Calculated properties

WC run on Al1 H4 Tl1 in C2/c finished: hole eff. mass (directional harmonic avg.) = 0.473 mₑ
PET-OMat-S (machine-learned potential) run on zinc blende mercury selenide in F-43m, +2.4% biaxial strain in the (001) plane, other dimensions held finished: lowest zone-center optical phonon frequency (negative if imaginary) = 98.74 cm-1
PET-OMat-S (machine-learned potential) run on ordered GeTe0.75Se0.25 in R3m finished: cell volume per atom = 27.5 Å^3/atom
LDA run on C3 Ga1 In1 N6 in R3c (remark: doubtful: it includes the strain energy of another functional's geometry) finished: E_form = -0.18 eV/atom
HSE06@PBE run on BiSbSe3, sheet, -2% uniaxial strain along a shortest lattice vector finished: calculated direct band gap = 1.484 eV
optB88-vdW run on ScSiGeNbO8 in I-4m2 finished: calculated direct band gap = 3.538 eV
PBEsol run on ordered Si0.5Ge0.5 in Pmma finished: cell volume per atom = 21.4 Å^3/atom
PBEsol run on C1 N4 Nb3 V2 in Immm finished: cell volume per atom = 9.8 Å^3/atom
PW91 run on wurtzite cadmium telluride in P63mc finished: cell volume per atom = 35.7 Å^3/atom [experiment: CdTe (F-43m): volume = 34.01 Å³/atom (diffraction)]
PBE+D3(BJ) run on arsenic triiodide (AsI3), sheet, +0.5% biaxial strain in its plane finished: ionization potential (IP) = 6.22 eV
PBEsol run on Li2TaSbO6 in R3, +3% shear strain between [0001] and [11-20] finished: static relative permittivity = 23.7
PET-OMAD-S (machine-learned potential) run on Ti3P2Se3 in P-62m (remark: without LO-TO splitting) finished: highest phonon wavenumber at q = 0 (without LO–TO splitting) = 338 cm-1
PET-OMAD-S (machine-learned potential) run on Al1 Ga2 N4 Y1 in Pm finished: bulk modulus = 155 GPa
rSCAN run on Ga2 Ta3 in P4/mbm (remark: doubtful: it includes the strain energy of another functional's geometry) finished: E_form = -0.35 eV/atom
PBE run on C3 Hf4 N1 in Pm-3m (remark: doubtful: it includes the strain energy of another functional's geometry) finished: E_form = -1.20 eV/atom
HSE06 run on ScSnSbTe4, sheet finished: calculated direct band gap = 0.730 eV
GFN1-xTB (tight binding) run on ordered Si2.5Ge0.5C2 in Cm, +2.25% shear strain between [100] and [010] finished: strain energy = 1.541 meV/atom, shear stress = 1.645 GPa
PBE run on fcc iridium in Fm-3m finished: cell volume per atom = 14.5 Å^3/atom [experiment: volume = 14.15 Å³/atom (diffraction)]
GW (G0W0 from PBE) run on wurtzite gallium phosphide in P63mc finished: calculated direct band gap = 2.050 eV [experiment: GaP (P63mc): band gap = 2.19 eV (nanostructure, film, 10 K, photoluminescence excitation)]
PBEsol run on AuAg in R-3m finished: calculated energy gap = 0.00 eV
LAK run on Au2 I2 P1 Te3 in Pm, +2% biaxial strain in the (001) plane finished: D(E) averaged from about 0.2 eV below to about 0.2 eV above EF = 0.315 states/eV per atom
PBE run on Ca2Mn2SbAs2 in C2/m finished: cell volume per atom = 23.4 Å^3/atom
MACE-MPA-0 (machine-learned potential) run on Ir1 Pt1 W2 in Pmm2, +2% uniaxial strain along [010] finished: strain energy = 8.638 meV/atom, applied uniaxial stress (σ > 0 for tension) = 8.937 GPa
SevenNet-l3i5 (machine-learned potential) run on Al2 La1 Lu1 O6 in R32 finished: cell volume per atom = 10.6 Å^3/atom